{"compound": "W₂B(101) slab", "space_group": "I4/mcm, #140", "method": "DFT-PBE", "surface energy σ [J m-2]": 3.31}
{"compound": "CsAg₃Te₂", "space_group": "C2/m, #12", "method": "r2SCAN+rVV10", "computed smallest direct gap [eV]": 0.70}
{"compound": "SrIr₃B₂(101̄0) slab", "space_group": "P6/mmm, #191", "method": "DFT-r2SCAN", "surface energy σ [J m-2]": 2.18}
{"compound": "CHA-SiO₂ (10 S bridges)", "method": "PBE perturbation theory", "refractive index (RI)": 1.616}
{"compound": "Ti₂In₂N", "space_group": "P3̄m1, #164", "method": "DFT-r2SCAN", "V/N [A^3/atom]": 16.4}
{"compound": "Ni₆InSb", "space_group": "Fm3̄m, #225", "method": "DFT-r2SCAN", "energy above the convex hull of competing phases [meV atom⁻¹]": 36, "D(E_F) [per eV per atom]": 0.63}
{"compound": "Y₂O₂(SO₄)", "space_group": "C2/c, #15", "method": "DFT-r2SCAN", "high-frequency dielectric constant ε_∞ (r2SCAN)": 3.51}
{"compound": "NiAs-type TiSe(101̄0) slab", "space_group": "P6₃/mmc, #194", "method": "DFT-PBE", "surface energy σ [J m-2]": 0.83}
{"compound": "BaBe₃O₄", "space_group": "P6₃22, #182", "method": "DFT-r2SCAN", "net spin moment [μB per atom]": 0.00}
{"compound": "+2% strained Ni₃Ag/Ni(111) surface at 277 °C", "method": "RPBE", "energy of the most favorable exchange with the second layer [eV]": 1.07, "energy of CO adsorption [eV]": -1.47}
{"compound": "Cu deposited at 380 K and 0.5 ML/s on Pd(100) under −2% strain", "method": "PBE hop and exchange barriers with kinetic Monte Carlo", "proportion of atoms entering the seed by place exchange [%]": 0.0}
{"compound": "Ta Σ5(210) with C and N", "method": "Our DFT code (PBE)", "mean solute segregation energy [eV per solute]": -0.857, "grain boundary embrittling potency [eV per solute]": -0.843}
{"compound": "Rb₂Sn₂O₃", "space_group": "R3̄m, #166", "method": "vdW-DF-cx", "net spin moment [μB per atom]": 0.00}
{"compound": "LiBi₂Te₄(0001) slab", "space_group": "R3̄m, #166", "method": "DFT-r2SCAN", "work function φ [eV]": 5.59}
{"compound": "SrLaAl₄", "space_group": "P6/mmm, #191", "method": "DFT-r2SCAN", "net spin moment [μB per atom]": 0.00}
{"compound": "UAl₃Si", "space_group": "Cmmm, #65", "method": "DFT-r2SCAN", "net spin moment [μB per atom]": 0.00}
{"compound": "Na₂SnCl₆", "space_group": "R3, #146", "method": "r2SCAN+rVV10", "ρ [g cm⁻³]": 2.73, "energy above the convex hull of competing phases [meV atom⁻¹]": 11, "energy of cohesion [eV/atom]": 3.16}
{"compound": "Th₅Ge₂S₃(001) slab", "space_group": "I4/mmm, #139", "method": "DFT-PBE", "work function φ [eV]": 2.26}
{"compound": "NaIr2As2", "space_group": "I4/mmm", "method": "DFT-r2SCAN", "net spin moment [μB per atom]": 0.00}
{"compound": "Mn4Al5Bi", "space_group": "P4/nmm", "method": "DFT-r2SCAN", "maximum local magnetic moment [Bohr magnetons]": 3.18, "net magnetization [T]": 0.00, "magnitude of the spin polarisation of the Fermi-level density of states [%]": 0.0, "FM stabilisation energy against the most favourable competing order [meV per magnetic atom]": -34.8}
{"compound": "Si–O–Si dimer with H₂N– on the left Si atom and –H on the right", "method": "DFT-PBE", "strain and steric energy penalty [eV per dimer]": 0.01}
{"compound": "ScNiSi", "space_group": "Pnma, #62", "method": "DFT-r2SCAN", "ρ [g cm⁻³]": 4.95, "energy above the convex hull of competing phases [meV atom⁻¹]": -45, "energy of cohesion [eV/atom]": 5.36, "D(E_F) [per eV per atom]": 0.43}
{"compound": "HO–Si(NH)(NH)–CH2–Si–H dimers at +2% strain", "method": "Quantum ESPRESSO (PBE, equivalent core)", "O 1s CLS [eV]": 0.58, "Si 2p core-level shift of the left atom [eV]": 2.71}
{"compound": "NiBe₃Al₂", "space_group": "R3̄m, #166", "system": "face: (0 0 1)", "method": "PET-OMat, on slabs that it relaxed and DFT didn't", "area-weighted surface energy ⟨γ⟩ from the Wulff construction (MLIP-relaxed slabs, no DFT relaxation) [J m-2]": 1.67, "A_hkl/A_total of the dominant {hkl} form in the Wulff construction (MLIP-only slab relaxation) [%]": 28, "flatness of the equilibrium crystal shape from slabs relaxed only with a machine-learned interatomic potential": 1, "elongation ratio of the Wulff construction (ML-potential-relaxed slabs, no DFT relaxation)": 1, "Wulff particle sphericity Ψ (slabs relaxed by MLFF only)": 0.97, "{001} area fraction of the Wulff shape (slabs relaxed by MLIP only) [%]": 9}
{"compound": "Rb2LiTlCl6", "space_group": "Fm-3m", "method": "r2SCAN+rVV10", "ΔE_f [eV/atom]": -1.77}
{"compound": "60 nm of Ge with 1.5×10²⁰ cm⁻³ As on 1×10¹⁸ cm⁻³ Ga, after 70 s at 750 °C", "method": "VASP (r2SCAN) with the Fermi model", "surface active concentration C_act [10¹⁹ cm⁻³]": 1.84}
{"compound": "hcp Re(101̄1) slab", "method": "DFT-PBE", "surface energy σ [J m-2]": 3.35}
{"compound": "Tb₂ErNi₂", "space_group": "C2/m, #12", "method": "DFT-r2SCAN", "remark": "4f levels left out", "computed bandgap energy [eV]": 0.00}
{"compound": "ZnSc₂Al₂O₇", "space_group": "R3m, #160", "method": "TASK", "excess of the minimum direct energy gap over E_g (DFT, TASK functional) [eV]": 0.00}
{"compound": "AcIn", "space_group": "Pm3̄m, #221", "method": "r2SCAN+rVV10", "ΔE_f [eV/atom]": -0.56}
{"compound": "defect chalcopyrite CdAl₂S₄", "space_group": "I4̄, #82", "method": "a hybrid's calculation of manganese's light (HSE06 ΔSCF on r2SCAN+U's structure, scaled to measurement)", "E_em(Mn²⁺) [eV]": 2.12}
{"compound": "RaNiSi", "space_group": "Pnma", "system": "(101) surface, no spin", "method": "DFT-r2SCAN", "surface energy σ [J m-2]": 0.51}